Calculated properties

1. Au3Si [P63/mmc]: r²SCAN-L average volume per atom 17.8 Å³ per atom
2. 2H-WSe2 [P63/mmc]: HSE06+D3 calculated E<sub>g</sub> 1.52 eV; vs experimental value: band gap 1.2 eV (indirect)
3. YBrCl<sub>2</sub> [P1, #1]: PET-OMAD-S+D3(BJ) (machine-learned potential) (remark: without LO-TO splitting) highest optical phonon frequency at Γ 270 cm-1
4. Lu2O2Te [P-3m1], +0.5% biaxial strain in the (10-10) plane: r2SCAN (remark: without LO-TO splitting) highest optical phonon frequency at Γ 476 cm-1
5. MgScPtZn [F-43m, #216]: PET-MAD-S 1.6 (machine-learned potential) lowest q = 0 optical phonon frequency ν<sub>opt</sub> (minus sign if imaginary) 93.13 cm-1
6. In<sub>5</sub>GaAs<sub>3</sub>PSb<sub>2</sub> [P1, #1], (010)-plane biaxial strain: -2.4%: PET-MAD-S 1.6 (machine-learned potential) (remark: without LO-TO splitting) highest optical phonon frequency at Γ 311 cm-1
7. ZrIn<sub>2</sub>Ga [I4/mmm, #139], pressure: 1 GPa: PBEsol average volume per atom 19.9 Å³ per atom
8. SrCaAg<sub>2</sub>Cu<sub>2</sub>Si<sub>4</sub> [C222, #21]: HSE06 formation enthalpy -0.28 eV per atom
9. Pd<sub>4</sub>S [P-42<sub>1</sub>c, #114], +3.6% strain applied along the [100] axis: HSE06 lowest q = 0 optical phonon frequency ν<sub>opt</sub> (minus sign if imaginary) 38.69 cm-1
10. Al<sub>2</sub>AsSb [C222, #21]: TPSSh calculated E<sub>g</sub> 1.69 eV
11. Mg<sub>2</sub>AgGaTe<sub>4</sub> [I-42m, #121], +4.5% strain applied along the [001] axis: PET-OMAD-S (machine-learned potential) average volume per atom 32.0 Å³ per atom
12. LaSc<sub>2</sub>In<sub>3</sub> [P4/mmm, #123]: PBEsol lowest q = 0 optical phonon frequency ν<sub>opt</sub> (minus sign if imaginary) 72.44 cm-1
13. Pd2MgCu3 [P4/mmm]: r2SCAN D<sub>calc</sub> 8.620 g/cm3, average nearest-neighbor distance 2.598 Å, lattice constant a 3.120 Å, c-axis length 8.465 Å, ⟨d⟩ from the Mg site to its 8 NNs 2.665 Å
14. TiSnSe<sub>4</sub> [C2/m, #12], (100)-plane biaxial strain: -1.2%: HSE06+D3(BJ) average volume per atom 22.5 Å³ per atom
15. SnC [P3m1], +1.6% biaxial strain in the (0001) plane: PBEsol energy relative to the unstrained structure 8.071 meV atom⁻¹, average of the two in-plane principal stresses (tension taken as positive) 4.929 GPa
16. LaBiInS<sub>4</sub>Cl [Cm, #8]: r²SCAN+D3(BJ)-ATM m<sub>e</sub>* 0.49 mₑ
17. MnAu<sub>4</sub> [C2/m, #12]: CHGNet 0.3.0 (machine-learned potential) (remark: not the ground state) highest Γ-point phonon frequency of the simulation cell 102.9 cm-1
18. Ge4P5N3 [R3]: PBEsol average volume per atom 13.9 Å³ per atom
19. B<sub>2</sub>PSb [R3m, #160], pressure: 8 GPa: r2SCAN (remark: without LO-TO splitting) highest optical phonon frequency at Γ 818 cm-1
20. α-Li<sub>2</sub>O: rigid-ion Morse (force field) average volume per atom 8.2 Å³ per atom; vs experimental value: volume 8.23 Å³/atom (diffraction)
21. Rb2NaCaF6 [Fm-3m], at 6 GPa: r2SCAN average volume per atom 15.4 Å³ per atom
22. MnMoF<sub>6</sub> [R-3, #148]: PBEsol formation enthalpy -2.35 eV per atom
23. In<sub>2</sub>Al<sub>3</sub>N<sub>5</sub> [R3m, #160], pressure: 20 GPa: r2SCAN (remark: without LO-TO splitting) highest optical phonon frequency at Γ 944 cm-1
24. Mo<sub>2</sub>GaC MAX phase, (0001)-plane biaxial strain: +1%: r²SCAN+rVV10 average volume per atom 13.2 Å³ per atom